Compound; Space group; System; Method; Remark; Result; observed
K2BaCuN6O12; Fmmm; -; HSE06 hybrid DFT; -; "computed largest eigenvalue gap in the neighborhood of the Fermi level 2.649 eV; computed ε(lowest unoccupied) − ε(highest occupied) 2.649 eV; highest spin moment of any atom 0.665 Bohr magnetons"; -
HPbOI; C2/m; neutral H vacancy, 32-atom cell; HSE06 hybrid DFT; -; "computed largest eigenvalue gap in the neighborhood of the Fermi level 2.860 eV; computed ε(lowest unoccupied) − ε(highest occupied) 0.000 eV"; -
KHBr2; P6_3/mmc; neutral Br vacancy, 32-atom supercell; HSE06 hybrid DFT; -; "computed largest eigenvalue gap in the neighborhood of the Fermi level 3.289 eV; computed ε(lowest unoccupied) − ε(highest occupied) 3.289 eV; total magnetization of the cell 1 Bohr magnetons"; -
O1-NiO2; -; Bi incorporated on the Ni sublattice, substituted fraction x = 1/9; r2SCAN+D3(BJ); -; "computed largest eigenvalue gap in the neighborhood of the Fermi level 1.078 eV; computed ε(lowest unoccupied) − ε(highest occupied) 0.000 eV"; -
Zn5Be5S8Te2; Cm; neutral Te self-interstitial, 40-atom supercell; DFT (PBEsol); -; "computed largest eigenvalue gap in the neighborhood of the Fermi level 0.906 eV; computed ε(lowest unoccupied) − ε(highest occupied) 0.906 eV"; -
rutile-type SiO2; -; Li incorporated on the Si sublattice, substituted fraction x = 1/8; r2SCAN meta-GGA; doubtful: the moment doesn't fit the electron count, so bands are partly filled on this k-mesh; "computed largest eigenvalue gap in the neighborhood of the Fermi level 6.002 eV; computed ε(lowest unoccupied) − ε(highest occupied) 0.000 eV"; undoped SiO2 (P42/mnm): optical gap 8.75 eV (single crystal, 290 K, optical absorption threshold)
W5S7Se3; Cm; Te incorporated on the Se sublattice (site 3 of 3), substituted fraction x = 1/9; r2SCAN0; -; "computed largest eigenvalue gap in the neighborhood of the Fermi level 2.307 eV; computed ε(lowest unoccupied) − ε(highest occupied) 2.307 eV"; WS1.4Se0.6 (alloy, P63/mmc): optical gap 1.81 eV (1 layer, micro-photoluminescence peak)
SnClBr; Pnma; neutral antisite Br on the Cl sublattice, 24-atom supercell; rVV10; -; "computed largest eigenvalue gap in the neighborhood of the Fermi level 2.374 eV; computed ε(lowest unoccupied) − ε(highest occupied) 2.374 eV"; -
AlGaIn2S6; C2/c; -; DFT-LDA; -; "computed largest eigenvalue gap in the neighborhood of the Fermi level 1.024 eV; computed ε(lowest unoccupied) − ε(highest occupied) 1.024 eV"; -
Zn2Hg3MgTe6; P3m1; -; TASK; -; "computed largest eigenvalue gap in the neighborhood of the Fermi level 0.566 eV; computed ε(lowest unoccupied) − ε(highest occupied) 0.566 eV"; -
Lu2Si2O7; P2_1/c; -; HSE06 hybrid DFT; -; "computed largest eigenvalue gap in the neighborhood of the Fermi level 6.655 eV; computed ε(lowest unoccupied) − ε(highest occupied) 6.655 eV"; Lu2Si2O7 (C2/m): optical gap 7.15 eV (10 K, exciton peak in synchrotron VUV luminescence excitation)
As2S5; C2/c; P incorporated on the As sublattice, substituted fraction x = 1/8; r2SCAN+D3(BJ); -; "computed largest eigenvalue gap in the neighborhood of the Fermi level 1.560 eV; computed ε(lowest unoccupied) − ε(highest occupied) 1.560 eV"; undoped As2S5 (amorphous): optical gap 2.2 eV (optical absorption edge)